Computed values

Crystal, Symmetry, System, Functional, Remark, Result, observed
In3AlAs2P2, No. 8, 4 + 4 superlattice, PET-MAD-S 1.6 (machine-learned potential), -, average volume per atom 25.6 Å³ per atom, -
Fe2Rh2N, No. 123, -, DFT-PBE, -, electronic density of states near the Fermi level (within about 0.4 eV) 1.006 states/eV per atom; spin polarization near E_F -19.58 %; largest atomic spin magnetic moment 2.660 μ_B, -
SnGeTeSe, No. 6, -, MS2, -, electron effective mass 0.18 m_0, -
MAX-phase niobium gallium carbide, -, -, DFT-PBE, -, average volume per atom 14.5 Å³ per atom, -
NbMoCr2Al2C2, No. 156, 2 + 2 superlattice, DFT (LDA), -, formation energy -0.28 eV atom⁻¹, -
ScTlSeS, No. 11, 2 + 2 superlattice, DFT-PBEsol, -, "ρ 6.348 g/cm^3; mean nearest-neighbour distance 2.737 Å; lattice constant a 8.644 Å; b lattice parameter 3.817 Å; unit-cell edge length c 11.61 Å; ∠(a, c) of the conventional cell 100.2 °", -
BaAsP, No. 191, 1 + 1 superlattice, DFT (LDA), -, theoretical band gap 0.00 eV, -
AsSbSe2Te, -, "sheet, two layers, parallel, Se over Se", PET-MAD-S 1.6+D3(BJ) (machine-learned potential), -, interlayer binding energy of the bilayer 0.202 J/m^2, -
tungsten(IV) sulfide, No. 194, -, GFN1-xTB (tight binding), doubtful, electron effective mass 0.86 m_0, -
hafnium(IV) silicate, No. 109, -, MACE-MPA-0 (machine-learned potential), -, formation energy -3.09 eV atom⁻¹, "HfSiO4 (I41/amd): formation enthalpy -2050 kJ/mol (powder, 298 K, drop solution calorimetry)"
CdHgZn2S4, P3m1, 1 + 1 superlattice, LDA (VWN), -, directional harmonic mean hole mass ⟨1/m_h*⟩⁻¹ 0.284 m_0, -
BaFCl, No. 129, -, revPBE, -, average volume per atom 25.3 Å³ per atom, volume 23.25 Å³/atom (diffraction)
rock-salt AlAs, Fm-3m, -, DFT-PBE, -, theoretical band gap 0.00 eV, AlAs (F-43m): band gap 2.16 eV
Pb4C2SnGe, No. 156, 1 + 1 superlattice, SevenNet-0 (machine-learned potential), -, average volume per atom 26.0 Å³ per atom, -
stannic sulfide, -, "sheet, two layers, parallel, S over a deeper S", revPBE+D3, -, EA 5.15 eV, -
Be4IBr6Cl, No. 6, 1 + 1 superlattice, PET-OMat-S+D3(BJ) (machine-learned potential), -, K_0 10 GPa, -